According to DFT (LDA), monoclinic Zr3Se2SH3Cl3 (space group Cm) (remark: doubtful) has an electron band mass of 0.81 m_0.
At the DFT-PBEsol level, tetragonal FePd (space group I41/amd) shows a bulk modulus B of 193 GPa.
At the DFT (LDA) level, orthorhombic NiGe (+3% [010] uniaxial strain, lateral dimensions fixed) shows a calculated E_g of 0.00 eV.
According to MVS, cubic LaPdSb (space group F-43m) has a calculated E_g of 0.41 eV.
According to DFT-r2SCAN, hexagonal BaPd (space group P63/mmc) has a calculated E_g of 0.00 eV.
At the DFT-PBEsol level, hexagonal BaAu (space group P63/mmc) (constrained to the BaIr lattice) shows a basal-plane ρλ of 19.38 10⁻¹⁶ Ω m² and a c-axis resistivity–mean free path product of 12.19 10⁻¹⁶ Ω m².
At the DFT-r2SCAN level, SrAl2C2 (space group P-3m1) (+0.5% biaxial strain in the (0001) plane) shows a strain perpendicular to the (0001) plane of -0.171 %.
According to DFT-PBEsol, rhombohedral CdZn3SeTe3 (space group R3m) (under an applied pressure of 4 GPa) has a calculated lowest direct band-gap energy E_dir of 1.058 eV.
At the MN12-SX level, trigonal KLiBe2Bi2 (space group P-3m1) shows a calculated E_g of 0.92 eV.
According to DFT (LDA), trigonal TiSn2Se6 (space group P-31m) (constrained to the TiSn2S6 lattice) has a calculated E_g of 0.00 eV.
According to MS-B86bl, monoclinic CoAlSi (space group P21/m) has a density of electronic states g(E) within roughly 0.2 eV on either side of the Fermi level of 0.462 states/eV per atom.
According to optB88-vdW, 3R graphite (C) (under an applied pressure of 2 GPa) has a volume per atom of 8.4 Å³/atom. In the lab, C (R-3m) at ambient pressure shows a volume of 8.74 Å³/atom (diffraction).
At the DFT-r2SCAN level, monoclinic TiW (space group P21/m) shows an electron-phonon resistivity at 300 K of 23.7 μΩ·cm.
According to DFT (LDA), hexagonal MoTaC2 (space group P63/mmc) has a density of electronic states g(E) within roughly 0.2 eV on either side of the Fermi level of 0.448 states/eV per atom.
According to DFT-r2SCAN, tetragonal Ta2Ti2GeSi (space group P4mm) (constrained to the Ta2V2GeSi lattice) has a nearest-neighbor distance averaged over all atoms of 2.557 Å and an average of the 8 shortest interatomic distances from the Ti site of 2.543 Å.
At the GAM level, trigonal SrMgZn2Al2 (space group P-3m1) (remark: doubtful: it relaxed to a cell whose proportions differ from the given one's by over 8%) shows a formation energy per atom of 0.18 eV atom⁻¹.
According to SCAN0, MgGeN2 (space group R3m) has a calculated E_g of 2.39 eV. In the lab, MgGeN2 (Pna21) shows a band gap of 4.28 eV (film, optical transmittance).
At the MACE-MPA-0+D3(BJ) (machine-learned potential) level, cubic Cs2NaIrCl6 (space group Fm-3m) shows a Poisson's ratio (Voigt–Reuss–Hill average) of 0.253, a polycrystalline longitudinal sound velocity of 3.277 km s⁻¹, a transverse elastic wave velocity in the polycrystal of 1.885 km s⁻¹ and a Θ_D (elastic) of 206.7 K.
According to DFT-r2SCAN, tetragonal YLuNb2O8 (space group I-4) has a hole effective mass (harmonic mean over directions) of 2.065 m_0.
According to SCAN, tetragonal TaWMoRh (space group P4mm) has a volume per atom of 15.5 Å³/atom.
According to SevenNet-l3i5 (machine-learned potential), cubic RbSrIrH6 (space group F-43m) has a polycrystalline longitudinal sound velocity of 3.161 km s⁻¹, a transverse elastic wave velocity in the polycrystal of 1.427 km s⁻¹ and a Θ_D (elastic) of 199.5 K.
According to MACE-MPA-0 (machine-learned potential), cubic SrLu2Se4 (space group Fd-3m) has a bulk modulus B of 49 GPa.
According to Stillinger-Weber (force field), Cd2HgZnSeS3 (space group Pmm2) has a transverse elastic wave velocity in the polycrystal of 2.469 km s⁻¹ and a Θ_D (elastic) of 282.5 K.
According to DFT-PBEsol, rhombohedral CdS (space group R3m) (remark: doubtful) has an ε_s of 9.7. Experiment gives CdS (wurtzite, zincblende) a static permittivity of 8.9 (300 K).
At the HISS+SOC level, tetragonal RhAg3Zn4 (space group P4/mmm) shows a density of electronic states g(E) within roughly 0.2 eV on either side of the Fermi level of 0.203 states/eV per atom.
At the HISS+SOC level, tetragonal AgAuGa2Se4 (space group I-4) shows an electron band mass of 0.10 m_0.
According to r²SCAN+rVV10, tetragonal K3Cd2Cl7 (space group I4/mmm) has a formation energy per atom of -1.85 eV atom⁻¹.
At the EAM (force field) level, monoclinic CoPt2Ni (space group C2/m) shows an ω_max(Γ) of the simulation cell of 245.1 1/cm.
According to PET-OMat-S+D3(BJ) (machine-learned potential), monoclinic PtSSe (space group C2/m) ((100) in-plane biaxial strain of +2.4%, no out-of-plane cell relaxation) has a lowest optical-branch frequency at the BZ center (negative for an imaginary mode) of 96.53 1/cm.
At the DFT-HSE06 level, β-cristobalite SiO2 (space group I-42d) (+2% [110] uniaxial strain, lateral dimensions fixed) shows a calculated lowest direct band-gap energy E_dir of 7.595 eV. As measured, unstrained SiO2 (P42/mnm) has an optical gap of 8.75 eV (single crystal, 290 K, optical absorption threshold).
According to DFT-PBEsol, trigonal LaMgAg2In2 (space group P-3m1) has a volume per atom of 23.0 Å³/atom.
At the TM level, AlSnS2 (space group I4/mcm) shows a volume per atom of 22.9 Å³/atom.